Calculated properties

compound, space group, system, method, remark, result, lab value
Ti2MnF9, P-3m1, -, DFT (PBEsol), -, density of states within about 0.4 eV of the Fermi energy 0.430 states/eV per atom; spin polarization ratio near the Fermi energy 72.62 %; Voigt–Reuss–Hill shear modulus 33.97 GPa; Young's modulus (Voigt–Reuss–Hill average) 90.55 GPa; elastic constant C11 134.3 GPa; elastic constant C12 55.66 GPa, -
NaPtTl2F6, I4/mmm, -, SevenNet-0 (machine-learned potential), doubtful, B0 37 GPa, -
Zn8SeTe7, Pmm2, -, r2SCAN meta-GGA, -, volume 27.8 Å3/atom, -
Cd3Hg2ZnTe6, "Cm, #8", -3% biaxial strain parallel to (001), r2SCAN meta-GGA, -, volume 33.0 Å3/atom, -
Hf2S3, "C2/m, #12", -, r2SCAN+D3(BJ), -, density of states within about 0.2 eV of the Fermi energy 0.391 states/eV per atom, -
CeNiAl, P-62m, -, r2SCAN+rVV10, "doubtful: the average over energy may be far from the value at the Fermi level itself, and can even change the other way", density of states within about 0.2 eV of the Fermi energy 0.818 states/eV per atom, -
Ag2ZnGa2S5, "Cm, #8", -1.5% biaxial strain parallel to (001), WC, -, direction-averaged hole mass mh (harmonic mean) 0.752 m0, -
2H-CuAlO2, P63/mmc, -, SCAN+rVV10, -, me* 0.71 m0, -
VCo2Ga, "Pm-3m, #221", -, PET-OMat-S (machine-learned potential), -, volume 12.1 Å3/atom, VCo2Ga (Fm-3m): volume 12.08 Å³/atom (diffraction)
Ba2InGaO5, Cm, -, DFT (PBEsol), -, me* 0.32 m0, -
Ti7Ni, "Im-3m, #229", -, MEAM (force field), -, lowest zone-centre optic mode frequency (negative when imaginary) -70.29 1/cm, -
AgCd, Pm-3m, +2.25% biaxial strain in the (001) plane, PET-OMat-S (machine-learned potential), -, lowest zone-centre optic mode frequency (negative when imaginary) 113.5 1/cm, -